crystal	symmetry	system	functional	calculated electronic band gap [eV]	lab value
IrNiSi₂	Pmn2₁, no. 31	-	mBEEF	0.00	-
Fe₃GaSi₂	P6/mmm, no. 191	-	HSE06 hybrid DFT	0.00	-
Nb₂CuSn	P4/mmm, no. 123	-	LAK	0.00	-
AgAlS₂	P4̄m2, no. 115	cell parameters taken from AgAlSe₂	rSCAN	1.55	unstrained AgAlS2 (I-42d): band gap = 3.13 eV (single crystal, room-temperature gap)
Ac₄N₂S₃	C2/m, no. 12	-	r²SCANh	2.15	-
LiCaCoH6	F-43m	-	mBJ	3.48	-
Pt₃Pd₃Ag₃CdIn₂	Cmm2, no. 35	-	HSEsol	0.00	-
Cs2SnS2O8	R-3m	-	mBJ	5.16	-
B₅N₃PAs	Imm2, no. 44	-	r²SCAN0	2.11	-
TiNbZn₂	P4/mmm, no. 123	+1% uniaxial deformation along [100]	DFT (PBEsol)	0.00	-
Pb₂ZrTiO₆	Cm, no. 8	-4.5% equibiaxial strain in (010), other strain components zero	HSE06 hybrid DFT	3.35	-
Be2SnSiAs4	I-4	-	HSE06 hybrid DFT	1.31	-
RuAu₃	Pm3̄m, no. 221	cell parameters taken from RuPt₃	PBEsol+SOC	0.00	-
Mo3Cr	Immm	-	r2SCAN meta-GGA	0.00	-
SrBi₂O₄	C2/m, no. 12	-	r²SCAN+D3(BJ)-ATM	3.13	-
CrNbHfN₃	Imm2, no. 44	-	HSE06 hybrid DFT	0.00	-